Simulation summary

CaIn₂O₄ in Fd-3m / HSE / theoretical direct gap Eg^dir 3.56 eV / theoretical energy gap including spin-orbit interaction 3.56 eV; vs observed: CaIn2O4 (Pnma): band gap 3.2 eV (powder, approximate, RuO2-loaded photocatalyst); CaIn2O4 (orthorhombic, Pnma): band gap 3.88 eV (powder, diffuse reflectance)
Zn₅Al₂S₈ in I-4m2 / HSE / theoretical direct gap Eg^dir 3.63 eV
ScInTe₃ in R3m / vdW-DF-cx / heat of formation -0.69 eV atom⁻¹
rhombohedral Sb in R-3m, (01-12) surface / rev-vdW-DF2 / vacuum work function 4.35 eV; vs observed: Sb (R-3m): work function 4.56 eV (mean of literature values, surface cleanliness less certain)
Cd4Te3Se in Pmm2 / HSE / theoretical direct gap Eg^dir 1.35 eV / theoretical energy gap including spin-orbit interaction 1.11 eV
PrTa₃O₉ in P2₁/m, (1 0 2)-oriented surface / r²SCAN / surface energy 1.05 J/m^2
Nb₂Ni₃Si in P6₃/mmc / r²SCAN / highest magnetic moment on any atom 0.56 Bohr magnetons / μ_0M_s 0.46 T / abs(P(EF)) 16 % / E(lowest non-FM order) − E(FM) 19 meV per magnetic atom
TaVNi in Amm2 / r²SCAN / G-modulus 94 GPa / elastic modulus (E) 247 GPa
Zr₂CuGeSi₃ in Cmcm / r²SCAN / theoretical band gap 0.00 eV
RbNa₂CrO₄ in I-42m / r2SCAN+U / highest magnetic moment on any atom 0.79 Bohr magnetons / μ_0M_s 0.00 T / E(lowest non-FM order) − E(FM) -2 meV per magnetic atom
ZnGaGeAs₃ in Cm / r2SCAN+rVV10 / volume per atom 22.4 A^3/atom
BaTa₂O₆ in Pbam / HSE06, of the electrons alone, at long wavelengths / birefringence Δn 0.153 / refractive index 2.057
PtAu5 in C2/m, (001) surface / r²SCAN / surface energy 1.12 J/m^2
Sc₃₀Sb₆NTe₃₀ in P1, non-spin-polarized / r2SCAN+rVV10 / mass per unit volume 5.48 g/cm3 / cohesive energy per atom 4.69 eV atom⁻¹ / DOS at the Fermi level 0.341 per eV per atom
LaCu₁₈Sc₁₇O₃₆ in P-3m1 / r2SCANh / theoretical band gap 3.35 eV
CdIn2GeN4 in I-42m / PBEsol-1/2 / DFT-1/2 band gap Eg (PBEsol functional) 1.65 eV
Bi2AsS2 in C2/m, (20-1) surface / band alignment in G0W0 (on r2SCAN's bands) / G0W0 ionization potential of the most stable surface 4.69 eV / depth of the G0W0 quasiparticle conduction band edge below the vacuum level 3.96 eV
Nb₅C₂ in C2/c / r²SCAN / mass per unit volume 7.83 g/cm3 / E_compound − E_competing phases 89 meV per atom / cohesive energy per atom 7.17 eV atom⁻¹ / DOS at the Fermi level 0.55 per eV per atom
BiInS₃ in P2₁/m, germanium on the indium site / the study of a defect in HSE06 (with r2SCAN+rVV10's lattice and size correction) / donor level below the CBM (HSE06) 0.85 eV / EA − E_VBM of the defect (HSE06) 1.15 eV / HSE06 depth of the defect's deepest level from the nearer band edge 0.85 eV
Sr₁₅SnGe₁₆O₄₈ in I4mm / r2SCANh / magnetization M 0.00 μB per atom
Cu2NiTeO6 in I212121 / r2SCAN+U / mass per unit volume 6.24 g/cm3 / E_compound − E_competing phases 15 meV per atom
TiNb3O6 in R-3 / HSE / volume per atom 12.9 A^3/atom
RaB₂O₄ in Pbcn / r²SCAN / magnetization M 0.00 μB per atom
Ba2HfO4 in I4/mmm / r²SCAN / high-frequency dielectric constant ε∞ (r2SCAN) 4.07
Pb₄CrSn₁₁Te₁₆ in I4/mmm / r2SCAN+rVV10 / magnetization M 0.13 μB per atom
3R-MoSe₂ / QSGW / theoretical band gap 1.35 eV; vs observed: MoSe2 (3-layer polytype, R3m): optical gap 1.51 eV (nanostructure, 2 layers, photoluminescence)
Ag₂In₂SeS₃ in C2, (1 1 -1)-oriented surface / r2SCAN+rVV10 / surface energy 0.54 J/m^2
Ca₇CoPt₂₄O₄₈ in Cmmm / r²SCAN (remark: the magnetic order is undecided) / highest magnetic moment on any atom 2.60 Bohr magnetons / μ_0M_s 0.04 T / E(lowest non-FM order) − E(FM) 0.0 meV per magnetic atom
triclinic NiV₂O₆, element: Ni / PBEsol+U+V / mean Hubbard parameter U from linear-response calculations 8.84 eV / average metal–ligand intersite Hubbard V from linear response 1.24 eV / d-state share of the valence band edge calculated with PBEsol+U+V 9 %
MgRu₂O₆ in P4₂/mnm / r²SCAN / volume per atom 10.6 A^3/atom
WCr2 in I4/mmm, (105) surface, no spin / r²SCAN / vacuum work function 4.39 eV
Sr4Ca11CdO16 in I4/mmm, (001) surface / r²SCAN / surface energy 0.67 J/m^2